According to DFT-r2SCAN, tetragonal Rb7Mg3Os2Ta2O12F9 (space group P4/nmm, #129) has a bulk modulus of 124 GPa.
At the r²SCAN+rVV10 level, orthorhombic Ni2ZnAs2 (space group Pnnm, #58) shows a density of 7.65 g/cm³, an energy above competing phases of 68 meV/atom, a cohesive energy of 3.74 eV/atom and a states at Fermi level of 0.46 per eV per atom.
According to DFT-r2SCAN, orthorhombic SrBr2 (space group Pnma, #62) has a shear modulus of 10 GPa and a Young's modulus of 26 GPa.
According to r²SCAN+DMFT at 600 K with a fixed double counting, cubic Zr3VPd4Pb4 (space group P-43m, #215) (double counting: fixed, bands: r2scan, kelvin: 600) has a magnetic ions' share of the states at the poorer edge of the gap by DMFT, taken as 0 if there is no gap or a wide band sets it of 0.00 %.
According to DFT-r2SCAN, BeAlB (space group F-43m) has a formation energy of -0.10 eV per atom.
At the DFT-r2SCAN level, monoclinic CrTa17N9 (space group Cm, #8) shows a volume of 13.2 Å³ per atom.
At the r²SCAN+rVV10 level, PdSeO3 (space group P21/m) shows a net magnetic moment of 0.00 μB per atom.
According to DFT-r2SCAN, orthorhombic ordered K0.75Li0.25Ge (space group Pnma, #62) has a density of 2.94 g/cm³, an energy above competing phases of -3 meV/atom and a cohesive energy of 2.78 eV/atom.
According to r²SCAN+rVV10, TiP3N6 (space group P21) has a volume of 10.4 Å³ per atom.
At the DFT-r2SCAN level, orthorhombic LuIrB4 (space group Pbam, #55) shows a density of 11.43 g/cm³, an energy above competing phases of -37 meV/atom, a cohesive energy of 6.68 eV/atom and a states at Fermi level of 0.18 per eV per atom.
At the r²SCAN+rVV10 level, rhombohedral LiPb4MnTa5S11 (space group R3m, #160) shows a gain of a spin spiral over the lowest collinear order of 15.8 meV per magnetic atom, a period of the spin spiral of 10 Å, an angle from collinear of the spiral's nearest spins that turn of 60 ° and a twist of the spin spiral of 357 ° per nm.
At the r²SCAN+rVV10 level, rhombohedral PtAs2 (space group R-3m, #166) shows a volume of 20.4 Å³ per atom. Measurements on PtAs2 (Pa-3) find a volume of 17.71 Å³/atom (diffraction).